Computed values

At the HSE06 level, the (100) surface of Ta4Mn (I4/m) (10.8 Å film) shows an average DOS within approximately ±0.2 eV of the Fermi level of 0.602 states/eV per atom.
According to PBEsol, a (100) film of BaAl2S4 (about 8 Å thick (on the ordered crystal's own axes), with O for the outermost S) has a valence band maximum below the vacuum level of 5.63 eV.
At the LDA level, a neutral N antisite on the Cr site (8-fold site) in tetragonal Cr8N (P42/mnm) (36-atom cell) shows a total magnetic moment per cell of 0.000 Bohr magnetons and a maximum spin magnetic moment on a single atom of 0.000 Bohr magnetons.
According to HSE06, a (10-11)-oriented trigonal YAlSi2 surface (P-3m1) (6.7 Å film) has a vacuum work function of 4.34 eV.
According to HSE06, the (11-20) surface of CoOsF6 (R-3) (13.0 Å film) has a net magnetization of 0.62 μB/atom.
At the r2SCAN level, a neutral missing Nb atom (14-fold site) in orthorhombic Ti4Nb3Pd (Pmmm) (32-atom cell) (remark: doubtful: the result may have an error that comes from the set-up or the analysis) shows a mean outward displacement of first-shell atoms from the defect site of -0.040 Å.
According to r2SCAN, InAu5Sb2 (P21/m) has an average DOS within approximately ±0.4 eV of the Fermi level of 0.342 states/eV per atom.
At the PBEsol+D3(BJ) level, an Au atom occupying a Cu lattice site in tetragonal CaMgCu (P4/nmm) (25% Au) shows an average DOS within approximately ±0.4 eV of the Fermi level of 0.562 states/eV per atom.
According to r2SCAN+D3(BJ), an As atom occupying a S lattice site (site 1 of 4) in monoclinic ordered In0.75Ga0.25Se0.5S0.5 (Pm) (1 in 8) has an a-axis lattice constant of 6.773 Å, a b of 3.904 Å, a cell parameter along the c axis of 16.15 Å, a mean dopant–neighbour distance over the 3 closest atoms of 2.523 Å and a relative change in volume per atom of 0.042 %.
According to r2SCAN+rVV10, a sheet of YSiTe3 (P-31m) (1 layer) has a valence band maximum below the vacuum level of 5.95 eV.
At the HSE06 level, an In atom occupying a Si lattice site (site 4 of 7) in trigonal MoSi7C8 (P3m1) (14.3% In) shows an average DOS within approximately ±0.4 eV of the Fermi level of 0.115 states/eV per atom.
At the MGGAC level, rhombohedral SrPtAl2 (R-3m) shows an average DOS within approximately ±0.2 eV of the Fermi level of 0.711 states/eV per atom and a mean carrier speed at the Fermi energy of 4.122 10⁵ m/s.
At the r2SCAN level, a Zn atom occupying a Mn lattice site in tetragonal YMn2Pd9 (P4/mmm) (1 in 4) (remark: not the ground state) shows an a-axis lattice constant of 3.995 Å, a cell parameter along the c axis of 11.73 Å, a mean dopant–neighbour distance over the 12 closest atoms of 2.760 Å and a relative change in volume per atom of -0.288 %.
Experiment gives FeAl (Pm-3m) an ordered moment of 0 μB (for Fe). At the HSE06 level, FeAl (Pm-3m) shows an average DOS within approximately ±0.4 eV of the Fermi level of 0.751 states/eV per atom, a degree of spin polarisation around EF of -83.33 % and a maximum spin magnetic moment on a single atom of 0.984 Bohr magnetons.
According to LAK, a (010)-oriented monoclinic In3P2As surface (Cc) (18.9 Å film) has a valence band maximum below the vacuum level of 5.42 eV.
At the r2SCAN level, a B atom occupying an Al lattice site in triclinic ZnAlSiN3 (P1) (1 in 6) shows an a-axis lattice constant of 4.929 Å, a b of 5.316 Å, a cell parameter along the c axis of 5.317 Å, a mean dopant–neighbour distance over the 4 closest atoms of 1.653 Å and a relative change in volume per atom of -2.803 %.
At the LDA level, P substituting for O (3-fold site) in YSeO3F (P21/c) (1 in 12) (remark: doubtful) shows a computed widest band gap in the vicinity of the Fermi level of 1.986 eV.
According to PBEsol, hexagonal ZrTa2NbN4 (P-6m2) has a K0 of 330 GPa.
At the PBEsol level, a (110)-oriented cubic RbKNaSb surface (F-43m) (14.4 Å film) shows an E_surf of 0.26 J/m².
According to BEEF-vdW, a (0001)-oriented rhombohedral CoCu6 surface (R-3m) (14.4 Å film) has a vacuum work function of 4.99 eV.
According to r2SCAN, V5GaGe2 (I4/mcm) has an enthalpy of formation of -0.39 eV per atom.
At the PBEsol level, InGaBi2 (C2/m) shows an enthalpy of formation of 0.04 eV per atom.
At the r2SCAN level, a neutral Ti antisite on the vanadium site in rhombohedral Ti5VAlC3 (R3m) (40-atom cell, from the pure elements) (remark: doubtful) shows a defect formation energy of -0.85 eV.
According to optB88-vdW, orthorhombic Ca4MgTe4S (Immm) has an enthalpy of formation of -1.75 eV per atom.